GGA-PBE gives HfWN2 (P-6m2) a DOS near E_F (about ±0.4 eV) of 0.182 states/eV per atom.
PBEsol+U predicts that orthorhombic NaCoF4(010) (Cmmm, #65) (film 3.6 angstroms in thickness) has a theoretical bandgap of 1.98 eV.
GGA-PBE gives a neutral Ga vacancy in GaAl2P3 (C222) (24-atom cell, from the pure elements) (remark: doubtful: it includes the strain energy of another functional's geometry) an E_f of 4.23 eV.
PBE+D3(BJ) gives a sheet of NbSSe (P-3m1) (1 layer) a cleavage energy of 0.54 J m⁻².
GGA-PBEsol gives monoclinic ordered In0.5Sc0.5N(010) (Cm, #8) (film 5.3 angstroms in thickness) an ionization potential (IP) of 4.45 eV.
GGA-PBEsol predicts that hexagonal FeCo(11-20) (P-6m2, #187) (film 6.1 angstroms in thickness) (remark: doubtful) has a surface energy per unit area of 3.80 J m⁻².
PBE+D3(BJ) gives monoclinic ordered HfSnSe1.5S2.5 (Cm, #8) a Sn–neighbour distance averaged over the 6 closest atoms of 2.652 Å and a Hf–neighbour distance averaged over the 6 closest atoms of 2.593 Å.
LDA gives triclinic W9Ga2Si16 (P1, #1) (widely separated impurity pair) a theoretical occupied-unoccupied gap of 0.000 eV.
PET-OMAD-S (machine-learned potential) gives neutral V_Se in hexagonal ordered In0.5Ga0.5Se0.5Te0.5 (P-6m2, #187) (32-atom host supercell, chemical potentials taken from the elemental phases) (remark: doubtful: it includes the strain energy of another functional's geometry) an E_f of 2.01 eV.
GGA-PBEsol predicts that tetragonal MoO3 (P4/nmm, #129) has a volume per atom of 14.0 Å³ per atom. When MoO3 (Pnma) is measured, the volume is 12.69 Å³/atom (diffraction).
PBE+D3(BJ) gives a two-dimensional crystal of rhombohedral ordered GaSe0.5S0.5 (R3m, #160) (1 layer thick) (remark: doubtful) an ionization potential (IP) of 6.21 eV.
PBE0 gives In4SnS8 (R3m) a theoretical max. energy gap near E_F of 2.053 eV and a theoretical occupied-unoccupied gap of 2.053 eV. As measured, In4SnS8 (cubic, Fd-3m) has an optical gap of 2.08 eV (powder, 298 K, diffuse reflectance Tauc plot).
GGA-PBEsol predicts that the (100) surface of CoNi2Si6 (I4/mmm) (5.7 Å film) has a DOS near E_F (about ±0.2 eV) of 0.518 states/eV per atom.
GGA-PBEsol gives monoclinic ordered In0.6Al0.4As0.8Sb0.2 (Cm, #8) a hole eff. mass (directional harmonic avg.) of 0.067 m0, a Voigt–Reuss–Hill shear modulus of 29.41 GPa, a VRH Young's modulus of 75.74 GPa, a polycrystalline Poisson's ratio ν (Hill average) of 0.288 and a Vickers hardness H_V from an empirical formula of 4.441 GPa.
LDA gives the (001) surface of rock-salt ZrN (Fm-3m) (13.7 Å film) a workfunction of 2.43 eV. In the lab, ZrN (Fm-3m) shows a work function of 3.9 eV.
GGA-PBE predicts that rhombohedral GaAlO3(11-20) (R3c, #161) (film 9.8 angstroms in thickness) has an ionization potential (IP) of 7.16 eV.
TPSS gives monoclinic ordered Mg2Hf0.5Zr0.5O4 (C2/m, #12) a theoretical max. energy gap near E_F of 4.178 eV and a theoretical occupied-unoccupied gap of 4.178 eV.
r²SCAN+D3(BJ) predicts that orthorhombic Au2AgSn(001) (Cmcm, #63) (film 4.9 angstroms in thickness) (remark: doubtful: it includes the strain energy of another functional's geometry) has a surface energy per unit area of 0.87 J m⁻².
revTPSS gives Sn_Al (site 1 of 3) in orthorhombic ordered Ga0.25Al0.75P (Pmn21, #31) (dopant: Sn, 8.33%) a theoretical max. energy gap near E_F of 1.290 eV and a theoretical occupied-unoccupied gap of 0.000 eV.
HSE06@PBE predicts that Nb_Ta in trirutile-type MgTa2O6 (sublattice concentration 1/8) has a theoretical max. energy gap near E_F of 4.626 eV and a theoretical occupied-unoccupied gap of 4.626 eV. Experiment gives MgTa2O6 (P42/mnm) an optical gap of 4.28 eV (at an unstated temperature, from the absorption edge in transmission, on a single crystal).
GGA-PBEsol gives orthorhombic IrPdGe2 (Pmc21, #26) a lowest zone-centre optic mode frequency (negative when imaginary) of 79.07 1/cm.
GGA-PBE predicts that rhombohedral CoPtSi4(11-20) (R-3m, #166) (film 7.8 angstroms in thickness) has a mean nearest-neighbour (NN) spacing of 2.349 Å, a film thickness measured between the outermost atomic centers of 6.096 Å and a separation of the closest pair of atoms of 2.287 Å.
LDA predicts that orthorhombic ordered Ta0.5Nb0.5Bi(010) (Imm2, #44) (film 3.9 angstroms in thickness) has a workfunction of 4.81 eV.
GGA-PBEsol gives trigonal In2GaP2Sb (P3m1, #156) an a of 4.193 Å and a c lattice constant of 10.39 Å.